| formula | symmetry | system | functional | remark | result | expt. |
|---|---|---|---|---|---|---|
| Pb$_2$WO$_5$ | C2/m, no. 12 | - | PBE | - | density 7.485 g/cm³; mean distance to the nearest neighbour 2.004 Å; lattice constant a 14.41 Å; lattice constant b 5.961 Å; lattice constant c 7.540 Å; β of the conventional cell 111.7 ° | a = 14.213, b = 5.801, c = 7.348 Å (single crystal, 297 K, single-crystal X-ray diffraction, on the paper's own axes) |
| TlIn$_2$SbS$_4$ | I$\bar{4}$2m, no. 121 | - | PET-MAD-S 1.6 (machine-learned potential) | - | formation energy -0.31 eV/atom | - |
| orthorhombic platinum silicide | - | (1 0 0) facet, slab thickness = 11.2 Å | PBEsol | - | mean distance to the nearest neighbour 2.397 Å; distance between the film's outermost nuclei 10.16 Å; shortest distance between two atoms 2.351 Å | - |
| Li$_3$TlTe$_2$Se | P4/mmm, no. 123 | - | WC | - | density of states within about 0.4 eV of the Fermi level 0.330 states/eV per atom | - |
| Ca$_2$Ti$_2$MnO$_8$ | C2/m, no. 12 | neutral H$_{\mathrm{i}}$, 26-atom host supercell | PBEsol | - | largest shift of a host atom 0.247 Å | - |
| Sr | Im-3m | (110) surface, 16.5 Å film | SevenNet-l3i5 (machine-learned potential) | - | surface energy 0.14 J/m2 | - |
| layered hexagonal aluminum nitride | - | O$_{\mathrm{N}}$, sublattice concentration 1/24 | HSE06 | - | theoretical widest gap near the Fermi level 4.514 eV; theoretical gap between filled and empty levels 0.000 eV | undoped AlN (hexagonal, P63mc): band gap = 6.28 eV (0 K) |
| ZrBe | C2/m, no. 12 | - | PBE | - | volume 16.3 Å³/atom | - |
| rock-salt TiN | Fm-3m | - | LDA | - | density of states within about 0.4 eV of the Fermi level 0.395 states/eV per atom | - |
| Mg$_2$ZnS$_3$ | P$\bar{3}$m1, no. 164 | (11$\bar{2}$0) facet, slab thickness = 3.6 Å | PBEsol | - | surface energy 0.62 J/m2 | - |
| Ba2SrZr2SnO9 | Cmmm | - | PW91 | doubtful: it includes the strain energy of another functional's geometry | formation energy -3.03 eV/atom | - |
| beta-molybdenum digermanide | I4/mmm, no. 139 | - | MS2 | - | density of states within about 0.4 eV of the Fermi level 0.225 states/eV per atom | - |
| YSc$_2$InN$_4$ | I4/mmm, no. 139 | (1 0 0) facet, slab thickness = 9.3 Å | PBEsol | - | mean distance to the nearest neighbour 2.221 Å; distance between the film's outermost nuclei 7.186 Å; shortest distance between two atoms 2.145 Å | - |
| calcium cyanamide | C2/m, no. 12 | neutral Va$_{\mathrm{C}}$, -0.5% biaxial strain in the (0001) plane, 32-atom supercell | rSCAN | - | largest spin moment on one atom 0.541 μB | - |
| MgZn$_3$O$_4$ | P3m1, no. 156 | - | HSE06@PBE | - | theoretical band gap 2.88 eV | MgZn3O4 (alloy, P63mc): band gap = 3.83 eV (film, optical absorption) |
| GaAlO$_3$ | R$\bar{3}$, no. 148 | - | r2SCAN+rVV10 | doubtful: it includes the strain energy of another functional's geometry | formation energy -2.80 eV/atom | - |
| BaScO$_2$I | Cmcm, no. 63 | (1 0 0) facet, slab thickness = 6.0 Å | SevenNet-l3i5+D3(BJ) (machine-learned potential) | - | surface energy 0.88 J/m2 | - |
| In$_3$Al$_2$P$_5$ | Imm2, no. 44 | neutral Va$_{\mathrm{P}}$ (site 1 of 3), 30-atom host supercell | HSE03 | - | theoretical widest gap near the Fermi level 0.999 eV; theoretical gap between filled and empty levels 0.246 eV; net spin moment of the cell 0.999 μB; largest spin moment on one atom 0.186 μB | In3Al2P5 (alloy, P63mc): band gap = 2.23 eV (nanostructure, 300 K, photoluminescence) |
| PdAgCu$_2$ | P4/mmm, no. 123 | neutral Va$_{\mathrm{Cu}}$, 32-atom host supercell | PBEsol | - | mean outward shift of the defect site's first shell of neighbours -0.017 Å; largest shift of a host atom 0.087 Å | - |
| SnSiO$_4$ | Cmmm, no. 65 | (0 1 0) facet, slab thickness = 12.9 Å | MS2 | doubtful: it includes the strain energy of another functional's geometry | surface energy 1.36 J/m2 | - |
| Sb$_2$Cl$_3$I$_3$ | P31m, no. 157 | nanosheet, number of layers: 1 | PBE+D3(BJ) | doubtful | electron affinity 4.51 eV | - |
| K$_3$LiGe$_4$ | Pnma, no. 62 | Sr$_{\mathrm{K}}$ (16-fold site), sublattice concentration 1/12 | PBEsol | - | theoretical widest gap near the Fermi level 0.818 eV; theoretical gap between filled and empty levels 0.000 eV | - |
| Bi$_6$SeS$_2$Te$_6$ | - | nanosheet | PBEsol | - | electron affinity 4.57 eV | - |
| CoFe | P$\bar{6}$m2, no. 187 | (11$\bar{2}$0) facet, slab thickness = 3.7 Å | PBE | not the ground state | density of states within about 0.2 eV of the Fermi level 1.141 states/eV per atom; largest spin moment on one atom 2.920 μB | - |
| lanthanum copper oxysulfide | P4/nmm, no. 129 | (1 0 0) facet, slab thickness = 4.0 Å | PBE | - | theoretical band gap 1.33 eV | bulk LaCuOS (P4/nmm): band gap = 3.1 eV (298 K) |
| Mg$_4$HfZrO$_8$ | C2/m, no. 12 | neutral Hf$_{\mathrm{Mg}}$ (6-fold site), relative to the pure elements, supercell of 28 atoms | vdW-DF2 | doubtful: it includes the strain energy of another functional's geometry | formation energy 2.21 eV | - |
| RuIrO$_4$ | P$\bar{4}$2$_1$m, no. 113 | (1 0 0) facet, slab thickness = 4.5 Å | PBEsol | - | work function 5.84 eV | - |
| LiAgF$_4$ | P2$_1$/c, no. 14 | (0 0 1) facet, slab thickness = 8.1 Å | HSE06@PBE | - | theoretical band gap 3.26 eV | - |
| CoNiSi$_2$ | Pmc2$_1$, no. 26 | - | LDA | - | density of states within about 0.2 eV of the Fermi level 0.328 states/eV per atom | - |
| LuTlAsCl | R3m, no. 160 | nanosheet, 2 layers thick | PBE+D3(BJ) | doubtful | ionization potential 5.01 eV | - |
| PdTa$_2$N$_3$Br$_3$ | Cm, no. 8 | nanosheet, number of layers: 1 | PBE0@PBE | doubtful | electron affinity 4.66 eV | - |
| Rb2SnI6 | Fm-3m | - | LDA | - | formation energy -1.48 eV/atom | - |